Computed values

SG4 predicts that the (100) face of Mg2Cd3S3Se2 in Imm2, #44 (6.2 Å slab) (remark: doubtful: it includes the strain energy of another functional's geometry) has a surface energy γ of 0.45 J/m2.
MACE-MPA-0 (machine-learned potential) predicts that Cs2AgAuBr5Cl in Fmm2, #42 has a formation enthalpy of -1.10 eV/atom.
mBJ predicts that phosphorus incorporated on the oxygen sublattice (next to 3 Sc and 1 Zn) in ScZnGaO4 in R3m, #160 (1/16 substitution) has a total spin moment per cell of 1 Bohr magnetons and a maximum local spin moment of 0.441 Bohr magnetons.
r2SCAN predicts that SrCa5Pt3Li3 in Cm, #8 has a DOS near E_F (about ±0.4 eV) of 0.522 states/eV per atom and an energy relative to the composition-weighted average of Sr2PtLi and Ca2PtLi in their R3m forms of 0.848 meV per atom.
r2SCAN gives Ni2Ge in P-62m a cell parameter a of 6.476 Å and a c of 2.896 Å.
r2SCAN+D3(BJ) predicts that the (010) surface of Sc6Sb3AsSe2 in C2/m (17.7 Å film) has a DOS near E_F (about ±0.2 eV) of 0.402 states/eV per atom.
r2SCAN+SOC predicts that TaVB3 in Cmcm, #63 (remark: doubtful: it includes the strain energy of another functional's geometry) has a formation enthalpy of -0.81 eV/atom.
mBEEF gives the (100) face of Mg2Ag2In in P4/mbm, #127 (11.3 Å slab) a vacuum work function of 3.83 eV.
LDA gives Y2Co2Sn in P2/m, #10 a DOS near E_F (about ±0.4 eV) of 0.953 states/eV per atom, a spin polarization near the Fermi level of -16.79 % and a maximum local spin moment of 0.761 Bohr magnetons.
HSE06 predicts that alpha-iron has a calculated electronic band gap of 0.00 eV. In experiments on Fe (Im-3m), the band gap is 0 eV (a metal, no gap).
LDA (VWN) predicts that Sc3PdGaSn in I4/mmm has a DOS near E_F (about ±0.4 eV) of 0.824 states/eV per atom.
PBEsol predicts that a neutral vacant magnesium site (14-fold site) in Mg3Ag7Ga2 in I4/mmm, #139 (24-atom cell, chemical potentials of the pure elements) has a ΔE_f of 1.16 eV.
EV93 predicts that a two-dimensional (2D) nanosheet of SnGeS2Se2 in P21/m, #11 (N = 2 layers) has a conduction band minimum below the vacuum level of 4.78 eV.
HSE06 predicts that K substituting for La in La2FeIn8 in P4/mmm (1 in 8) (remark: not the ground state) has a DOS near E_F (about ±0.4 eV) of 0.390 states/eV per atom, a spin polarization near the Fermi level of -1.83 % and a maximum local spin moment of 3.107 Bohr magnetons.
r2SCAN predicts that the (001) surface of V2Ru in Cmcm (10.5 Å film) has a DOS near E_F (about ±0.2 eV) of 0.950 states/eV per atom.
TM predicts that Mg substituting for Pd in MnP-type PdSi in Pnma (1 in 16) has a DOS near E_F (about ±0.4 eV) of 0.307 states/eV per atom.
HSE06 predicts that the (11-20) face of MgYAu4Zn2 in R-3m, #166 (9.0 Å slab) has a vacuum work function of 4.26 eV.
HSEsol predicts that WTi2C2Si in P63/mmc, #194 has a DOS near E_F (about ±0.4 eV) of 0.345 states/eV per atom.
HSE06 gives iodine incorporated on the tellurium sublattice in SrYCuSeTe2 in Cmcm, #63 (1/12 substitution) a calculated largest gap near E_F of 1.326 eV and a calculated electronic gap between occupied and empty levels of 0.000 eV.
PBEsol+DMFT gives a neutral chromium antisite on the magnesium site in Mg2CrMn3S8 in R-3m, #166 (28-atom simulation cell) a largest paramagnetic-state d-shell local moment at long times of 3.947 Bohr magnetons and a largest instantaneous d-shell moment m_inst of 4.097 Bohr magnetons.
MACE-MPA-0 (machine-learned potential) gives Ni3PtSi8 in Pm-3m, #221 a shear modulus (VRH average) of 35.71 GPa, a Young's modulus E in the Hill approximation of 99.01 GPa, a highest zone-center phonon frequency of the computed cell of 330.7 cm-1, an energy relative to the composition-weighted average of NiSi2 and PtSi2 in their Fm-3m forms of 12.07 meV per atom, a Poisson's ratio (Hill) of 0.387 and a longitudinal wave speed c_L in a polycrystal of 5.771 km/s.
rev-vdW-DF2 predicts that a two-dimensional (2D) nanosheet of TaV3Te8 in R-3m, #166 (N = 2 layers) has a DOS near E_F (about ±0.2 eV) of 0.397 states/eV per atom, a spin polarization near the Fermi level of -7.68 % and a maximum local spin moment of 1.278 Bohr magnetons.
r2SCAN+D3(BJ) predicts that In3GaAl2Te6 in Cm has a cell volume per atom of 33.4 Å³ per atom.
PBEsol gives YScVAsO8 in I-4m2, #119 an ε_∞ (isotropic average) of 4.328, a long-wavelength index of refraction (isotropic average) of 2.080 and a birefringence (n_e − n_o) of 0.228.